Simulation summary

(1 1 0)-oriented Mn3Nb2Ti surface (P4/mmm), t_film = 6.4 Å
functional: AM05
magnetization M: 0.50 Bohr magnetons per atom

(1 0 0)-oriented PbB2Se4 surface (I422), t_film = 11.1 Å
functional: r2SCAN+rVV10
calculated band gap: 1.85 eV

MgPtAu6 (C2/m), neutral Au-on-Pt antisite, 32-atom cell, from the pure elements
functional: AM05
remark: doubtful: it includes the strain energy of another functional's geometry
E_f: 0.01 eV

Pt8In (I4/mmm), (001) surface, 7.9 Å film
functional: GGA-PBEsol
work function Φ: 5.48 eV

(1 0 1)-oriented TiY8 surface (I4/mmm), t_film = 8.8 Å
functional: GGA-PBEsol
surface energy γ: 1.13 J/m^2

Hf4TiN5 (I4/m), (110) surface, 14.9 Å film
functional: r2SCAN+D3(BJ)
surface energy γ: 2.86 J/m^2

zinc-blende MgTe, Cl atom occupying a Te lattice site (ClTe), 1/16 substitution
functional: HSE
calculated maximum gap around the Fermi energy: 2.765 eV
calculated ε(lowest unoccupied) − ε(highest occupied): 0.000 eV
measured: undoped MgTe (F-43m): band gap 3.5 eV (quoted in the Experimental column of Table 1)

Ga4PtIr3Sr2 (P-4m2), neutral Pt-on-Ga antisite (PtGa) (site 1 of 3), 30-atom supercell
functional: r2SCAN+D3(BJ)
electronic density of states near the Fermi level (within about 0.4 eV): 0.374 states/eV per atom

Zn2IrTa (I-4m2)
functional: GGA-PBEsol
enthalpy of formation: -0.27 eV per atom

Ti2CO, (110) film, thickness ~8 Å, V replacing the outermost Ti atoms
functional: GGA-PBEsol
average distance from each atom to its closest neighbor: 1.975 angstrom
thickness between the outermost atoms: 6.082 angstrom
nearest-neighbour separation between a substitutional atom and the host film: 1.960 angstrom

Ag3Y3Cd5Mg (Imm2)
functional: r²SCAN
enthalpy of formation: -0.29 eV per atom

La2AgSi3 (Fmmm), Y substituting for La (next to 4 Ag and 8 Si), 1 in 8
functional: GGA-PBEsol
electronic density of states near the Fermi level (within about 0.4 eV): 0.398 states/eV per atom